Calculated properties

Compound & Space group & Case & experimental value & Theory & Result \\
\hline
SiRuGe & P4/nmm & - & - & PET-MAD-S 1.6 (machine-learned potential) & G$_{VRH}$ 72.77 GPa; Hill-averaged Young's modulus 186.1 GPa; elastic stiffness constant C$_{11}$ 241.9 GPa; elastic stiffness constant C$_{12}$ 105.7 GPa; elastic stiffness constant C$_{13}$ 65.52 GPa; elastic stiffness constant C$_{33}$ 302.3 GPa \\
ordered BeTe$_{0.5}$Se$_{0.5}$ & P$\bar{4}$m2 & - & - & WC & calculated energy band gap 1.72 eV \\
beta-Li$_3$Sb & - & -0.8% axial strain in the [110] direction & unstrained Li3Sb (Fm-3m): volume = 17.75 Å³/atom (diffraction) & PBEsol+D3 & cell volume per atom 16.5 Å³/atom \\
TiN & - & same cell size and shape as TiC & unstrained TiN (Fm-3m): plasma energy = 7 eV & r²SCAN & electronic density of states near the Fermi level (within about 0.2 eV) 0.452 states/eV per atom; Fermi velocity averaged over the Fermi surface 6.724 10⁵ m/s; orientationally averaged unscreened plasma frequency 7.403 eV; directionally averaged resistivity–mean free path product 6.268 10⁻¹⁶ Ω m² \\
Ga$_2$AlN$_3$ & P3m1 & - & - & PBEsol & CBM effective mass 0.20 mₑ \\
Ca$_2$AsCl & R$\bar{3}$m & - & - & PET-OMAD-S (machine-learned potential) & G$_{VRH}$ 24.53 GPa; Hill-averaged Young's modulus 59.83 GPa; elastic stiffness constant C$_{11}$ 73.58 GPa; elastic stiffness constant C$_{12}$ 26.71 GPa; elastic stiffness constant C$_{13}$ 15.11 GPa; elastic stiffness constant C$_{33}$ 62.24 GPa \\
2H-SnS$_2$ & - & 3 GPa & - & PET-OMat-S+D3(BJ) (machine-learned potential) & cell volume per atom 20.8 Å³/atom \\
Li$_2$AuSn & F$\bar{4}$3m & 4 GPa & - & PBEsol & calculated energy band gap 0.00 eV \\
Ta$_3$WC$_2$ & P3m1 & - & - & r²SCAN & bulk modulus 286 GPa \\
cubic Laves phase HfW$_2$ & - & uniaxial ε_[111] = +1%, ε$_⊥$ = 0 & - & PBEsol & electronic density of states near the Fermi level (within about 0.2 eV) 0.434 states/eV per atom; orientationally averaged unscreened plasma frequency 4.671 eV; ħω_p,ab 4.686 eV; intraband plasma energy for polarisation parallel to the c axis 4.641 eV; directionally averaged resistivity–mean free path product 14.89 10⁻¹⁶ Ω m²; resistivity–mean free path product in the basal plane 14.81 10⁻¹⁶ Ω m² \\
Ca$_2$ZnAs$_2$ & I4/mmm & - & - & PBE & calculated energy band gap 0.33 eV \\
SrCd$_2$P$_2$ & P$\bar{3}$m1 & same cell size and shape as CaCd$_2$P$_2$ & SrCd2P2 (P-3m1): band gap = 1.29 eV (a direct gap, at 298 K, by photoluminescence, on a powder) & HSE06@PBE & calculated smallest direct gap 1.839 eV \\